orthorhombic CdZnSSe (#25), uniaxial strain ∥ [001]: +1.6% by GW (G0W0 from PBEsol) -> calculated bandgap 1.5 eV; vs measured: Cd0.5Zn0.5S0.5Se0.5 (wurtzite, P63mc): band gap 2.45 eV (film, 300 K, optical transmission)